Simulation summary

Zn3Mg3S4Se2 (P3m1, trigonal) was studied in hybrid DFT (HSE06), where its formation energy from the elements equals -1.19 eV/atom.
Within DFT-PBEsol, AlCuS2 (P4_2/m, tetragonal) is found to have a θD from the mean sound velocity of 191.3 K.
Fe2B3 (Cmcm) was studied in hybrid DFT (HSE06), where its magnetization M equals 1.28 μB per atom.
Within mTASK, NaLi2Rh3S6 (R-3) (+1.6% uniaxial strain along [0001]) is found to have a directionally averaged hole effective mass (harmonic mean) of 1.248 mₑ.
LaZn2SbAs (P4/nmm) was studied in hybrid DFT (HSE06), where its calculated VBM–CBM gap equals 0.00 eV.
AlMn2B2 MAB phase (Cmmm, orthorhombic) (biaxial ε∥ = +1.2%, (100) plane) was studied in DFT-PBEsol, where its DOS near EF (about ±0.2 eV) equals 0.528 states/eV per atom, its spin polarization near the Fermi level equals 36.46 %, its maximum atom-resolved spin moment equals 0.442 Bohr magnetons, its energy relative to the unstrained structure equals 2.830 meV per atom and its average of the two in-plane principal stresses (tension taken as positive) equals 4.117 GPa. As measured, unstrained AlMn2B2 (Cmmm) has an ordered moment of 0.71 μB (for Mn, at 1.6 K, by neutron diffraction).
La2WO6 (Pmn21) (-0.75% biaxial strain in the (001) plane) was studied in rev-vdW-DF2, where its directionally averaged hole effective mass (harmonic mean) equals 2.557 mₑ.
Rb2LiScH6 (Fm-3m) was studied in MACE-MPA-0 (machine-learned potential), where its bulk modulus B0 equals 26 GPa.